DFT results

When zincblende BeSe (under +4.5% shear between [001] and [110]) is calculated with DD-RSH-CAM, the calculated E$_g$ is 3.73 eV. Experimentally, unstrained BeSe (F-43m) has a band gap of 4.2 eV.
We ran HSE06 on tetragonal AuCu$_2$PS$_4$ (space group I$\bar{4}$2m) and found that its mass density is 5.391 g/cm³, its mean nearest-neighbour distance is 2.189 Å, its cell parameter a is 5.444 Å, its c-axis length is 10.04 Å and its average nearest-neighbor distance at the 4-coordinate Au site is 2.520 Å.
When trigonal GaAl$_2$P$_3$ (space group P3m1) (at 2 GPa) is calculated with LDA, the atomic volume is 19.7 Å^3/atom.
We ran r2SCAN on Ba2CuZn (space group R3m) (remark: without LO-TO splitting) and found that its ω$_{max}$(Γ) is 134 1/cm.
We ran EAM (force field) on PtPdAl2 (space group Fm-3m) (remark: without LO-TO splitting) and found that its ω$_{max}$(Γ) is 230 1/cm.
We ran HSE06 on monoclinic GaSc$_3$N$_4$ (space group C2/m) and found that its calculated E$_g$ is 1.64 eV.
We ran r2SCAN on Ta3Nb2CN4 (space group P-6m2) and found that its electrical resistivity at 300 K is 22.4 uOhm cm.
When hexagonal Ni$_2$Co$_3$Pd (space group P$\bar{6}$m2) is calculated with r2SCAN+rVV10, the net magnetization is 1.25 μB/atom.
When monoclinic Zr$_4$Ti$_2$O$_3$ (space group C2/m) is calculated with SCAN, the density of electronic states g(E) within roughly 0.4 eV on either side of the Fermi level is 0.346 states/eV per atom.
When tetragonal ZrPtO$_4$ (space group I4$_1$md) is calculated with r2SCAN, the enthalpy of formation is -2.10 eV/atom.
We ran MGGAC on monoclinic HfTiN$_2$Br$_2$ (space group P2/m) and found that its calculated E$_g$ is 1.31 eV.
We ran r2SCAN on trigonal Ge$_2$Si (space group P$\bar{3}$m1) ((0001)-plane biaxial strain: -1.5%) and found that its lattice strain Δd/d$_0$ of the (0001) planes is 0.548 %.
When tetragonal AgCu$_2$AsSe$_4$ (space group I$\bar{4}$2m) is calculated with HSE06 (remark: doubtful), the calculated smallest valence-to-conduction band gap at the same k-point is 0.383 eV.
When zinc-blende InP (space group F-43m) (+1.6% uniaxial strain along [110]) is calculated with GFN1-xTB (tight binding), the strain energy is 1.481 meV per atom and the longitudinal stress in uniaxial tension (+) or compression (−) is 1.132 GPa.
When tetragonal AgBiF$_4$ (space group I4$_1$/amd) is calculated with PBEsol, the orientationally averaged effective hole mass (harmonic average) is 5.997 m₀, the Voigt–Reuss–Hill shear modulus is 21.49 GPa, the Young's modulus E in the Hill approximation is 59.22 GPa, the elastic constant C$_{11}$ is 108.5 GPa and the elastic constant C$_{12}$ is 63.92 GPa.
We ran PBEsol on trigonal Rb$_2$AgRhH$_6$ (space group P$\bar{3}$m1) (remark: without LO-TO splitting) and found that its ω$_{max}$(Γ) is 1823 1/cm.
When BiGaO2S (space group P4mm) is calculated with PBEsol, the orientationally averaged effective hole mass (harmonic average) is 0.690 m₀, the Voigt–Reuss–Hill shear modulus is 44.33 GPa, the Young's modulus E in the Hill approximation is 116.8 GPa, the elastic constant C$_{11}$ is 180.9 GPa and the elastic constant C$_{12}$ is 121.0 GPa.
We ran r2SCAN+D3(BJ) on ilmenite-type MgGeO3 (space group R-3) (remark: without LO-TO splitting) and found that its ω$_{max}$(Γ) is 723 1/cm. As measured, MgGeO3 (R-3) has a highest zone-centre phonon of 719 cm⁻¹ (powder, 293 K, Raman spectroscopy).
When tetragonal Ta$_5$Rh (space group P4/mmm) (+2% (001) biaxial strain, out-of-plane dimension fixed) is calculated with PBEsol, the density of electronic states g(E) within roughly 0.2 eV on either side of the Fermi level is 0.841 states/eV per atom, the strain energy is 20.39 meV per atom and the mean in-plane stress σ$_∥$ (positive = tensile) is 9.264 GPa.
We ran optB86b-vdW on trigonal Hf$_4$Si$_2$CN (space group P$\bar{3}$m1) and found that its enthalpy of formation is -1.05 eV/atom.
We ran LDA on tetragonal NaLiH$_2$ (space group P4/mmm) and found that its calculated E$_g$ is 3.40 eV.
When cubic Cd$_2$ScZn (space group F$\bar{4}$3m) is calculated with r2SCAN, the EPC constant λ is 0.319 and the electron mean free path at 300 K is 9.937 nm.
We ran GFN1-xTB (tight binding) on AlB3P2As2 (space group P3m1) (-2% biaxial strain in the (0001) plane) and found that its calculated E$_g$ is 0.00 eV.
When MoSiGe (space group P3212) (+0.75% biaxial strain in the (0001) plane) is calculated with r2SCAN (remark: without LO-TO splitting), the ω$_{max}$(Γ) is 357 1/cm.
We ran PET-OMat-S (machine-learned potential) on In3AlN3P (space group P3m1) and found that its atomic volume is 17.1 Å^3/atom.
When hexagonal LaPdSi (space group P$\bar{6}$m2) ([1$\bar{1}$00] axis strained uniaxially by -1.2%) is calculated with PET-MAD-S 1.6 (machine-learned potential), the strain energy is 0.600 meV per atom and the longitudinal stress in uniaxial tension (+) or compression (−) is -0.778 GPa.
We ran HSEsol on BaLa2O4 (space group Cmcm) and found that its calculated smallest valence-to-conduction band gap at the same k-point is 3.955 eV.
We ran r2SCAN on tetragonal CdO (space group I4/m) and found that its atomic volume is 19.3 Å^3/atom. Experimentally, CdO (Fm-3m) has a volume of 12.94 Å³/atom (diffraction).
We ran PET-OMat-S+D3(BJ) (machine-learned potential) on tetragonal Zn$_2$SnGeN$_4$ (space group I$\bar{4}$) (remark: without LO-TO splitting) and found that its ω$_{max}$(Γ) is 689 1/cm.
When tetragonal Ti$_3$Si$_2$ (space group P4/mbm) is calculated with PBEsol, the electrical resistivity at 300 K is 29.7 uOhm cm.
When triclinic CsYIn$_2$I$_2$Br$_4$ (space group P1) is calculated with LDA, the enthalpy of formation is -1.59 eV/atom.
When monoclinic W$_{10}$AgAu (space group C2/m) is calculated with r2SCAN, the enthalpy of formation is 0.38 eV/atom.